formula  space group  functional  volume [Å³/atom]  observed
Cu7In8SnS16  I-4  r²SCANh  22.2  -
Fe5Sn7  I4mm  r2SCAN  19.5  -
hexagonal Cs6K7  P63/mmc  r²SCAN+rVV10  94.3  -
trigonal CaTiTeO6  P312  HSE06  12.8  -
NiMnSiO4  Pnma  HSE06  10.9  -
hexagonal Y3Mg  P63/mmc  r2SCAN  30.6  -
monoclinic MnSbS3  C2/m  r²SCAN+rVV10  21.8  -
triclinic K4CoMo3O12  P-1  r²SCAN+U  17.5  -
orthorhombic CaNb2O4  Pbcm  r²SCAN+rVV10  12.5  volume 12.55 Å³/atom (diffraction)
B1 lanthanum bismuthide  -  PBEsol  35.2  -
orthorhombic Y6Fe2In  Immm  r2SCAN  26.5  -
cubic La4Au2O  Fd-3m  r2SCAN  25.8  -
monoclinic MgZr4N5  C2/m  r2SCAN  11.8  -
CsErZnTe3  Cmcm  r2SCAN  36.4  volume 35.01 Å³/atom (153 K, diffraction)
triclinic Pb3P4O13  P-1  HSE06  14.2  volume 13.81 Å³/atom (diffraction)
hexagonal HfRh3Ge2  P63/mmc  r2SCAN  15.1  -
tetragonal strontium stannate  -  r²SCAN+rVV10  13.2  SrSnO3 (Pnma): volume 13.13 Å³/atom (diffraction)
LuCrB4  Pbam  r²SCAN+rVV10  9.3  -
rhombohedral ScInO  R-3m  vdW-DF3-opt2  17.5  -
cubic Ca4As2S  Fd-3m  r²SCAN+rVV10  31.1  -
ZrPtGe2  P4/nmm  r2SCAN  17.4  -
monoclinic Li2ZnGeS4  Pc  r2SCAN  20.1  volume 19.84 Å³/atom (296 K, diffraction)
rhombohedral Al8BC5  R-3m  r2SCAN  11.8  -
monoclinic SnV4O12  C2  r²SCAN+U  14.8  -
ZnTe  F-43m  r2SCAN  28.6  volume 28.22 Å³/atom (diffraction)
orthorhombic Ba3AlO5  Pnma  r2SCAN  17.2  -
tetragonal rhenium disilicide  -  r²SCAN+rVV10  13.0  volume 12.58 Å³/atom (diffraction)
tetragonal Ti2Rh3Cu  P4/mmm  r2SCAN  14.0  -
monoclinic GaV3O9  C2/c  HSE06  15.2  -
orthorhombic Ir2GaB  Cmcm  r2SCAN  12.4  -
monoclinic tantalum trisulfide  C2/m  r²SCAN+D4  19.9  volume 19.46 Å³/atom (293 K, diffraction)
Ba3In2Sn2  Immm  r2SCAN  38.5  -